GLLB-SC gives MgGeN₂ (magnesium germanium nitride) (R3̄m, no. 166) (uniaxial ε_[0001] = +1.6%, ε⊥ = 0) a calculated smallest direct gap of 4.159 eV. In the lab, MgGeN2 (Pna21) shows a band gap of 4.28 eV (film, optical transmittance).
LDA predicts that Ru₂Ir₃Si₁₀ (I4/mmm, no. 139) has a density of 7.838 g/cm³, a mean distance to the nearest neighbour of 2.442 Å, a lattice constant a of 3.926 Å, a lattice constant c of 29.14 Å and a mean distance from the Ir site to its 8 nearest neighbours of 2.449 Å.
LDA gives Li₂GaVO₄ (C2/m, no. 12) (same cell size and shape as Li₂GaAlO₄) a net magnetic moment of 0.2 μB per atom.
PBE+D3(BJ) predicts that B₂NP (C2/m, no. 12) has a lowest optical phonon at the zone centre (negative if imaginary) of 46.91 cm⁻¹.
LDA gives NbSe2 (P63/mmc) a volume of 20 Å³ per atom. When it is measured, the volume is 21.44 Å³/atom (diffraction).
PBE gives HfTiO4 (R-3m) a mean electron effective mass of 1.06 electron masses.
MACE-MPA-0 (machine-learned potential) gives DyPtBi (F-43m) (+2.4% biaxial strain in the (001) plane) an energy relative to the unstrained cell of 13.90 meV/atom and a mean in-plane stress, positive in tension of 3.514 GPa.
r²SCAN+D3(BJ)-ATM+SOC predicts that Li₂ZrTeO₆ (R3, no. 146) ((0001)-plane biaxial strain: -0.8%) has a mean electron effective mass of 0.79 electron masses.
PBEsol gives α-quartz silicon(IV) oxide (P3₂21, no. 154) ((0001)-plane biaxial strain: +1.2%) a lattice constant a of 5.018 Å, a lattice constant c of 5.445 Å, a density of 2.521 g/cm³, a mean distance to the nearest neighbour of 1.621 Å, a shortest distance from Si to its first shell of neighbours of 1.621 Å and a longest distance from Si to its first shell of neighbours of 1.624 Å. Measurements on unstrained SiO2 (α-quartz (low quartz), P3121) find a density of 2.65 g/cm³. Measurements on unstrained SiO2 (α-quartz, P3121) find a = 4.91, c = 5.41 Å.
PBEsol predicts that BaSrHf₂O₆ (P4/mmm, no. 123) (under uniaxial strain of +2.4% in the [110] direction) has a lattice constant a of 5.881 Å, a lattice constant c of 4.113 Å, a density of 7.916 g/cm³, a mean distance to the nearest neighbour of 2.217 Å, a shortest distance from Sr to its first shell of neighbours of 2.768 Å and a longest distance from Sr to its first shell of neighbours of 3.062 Å.
PBE gives zincblende zinc telluride (pressurized to 3 GPa) a calculated band gap of 1.4 eV. In the lab, ZnTe (cubic, F-43m) at ambient pressure shows a band gap of 2.26 eV (300 K).
PBE gives Heusler Co₂MnGa (Fm3̄m, no. 225) a bulk modulus of 192 GPa.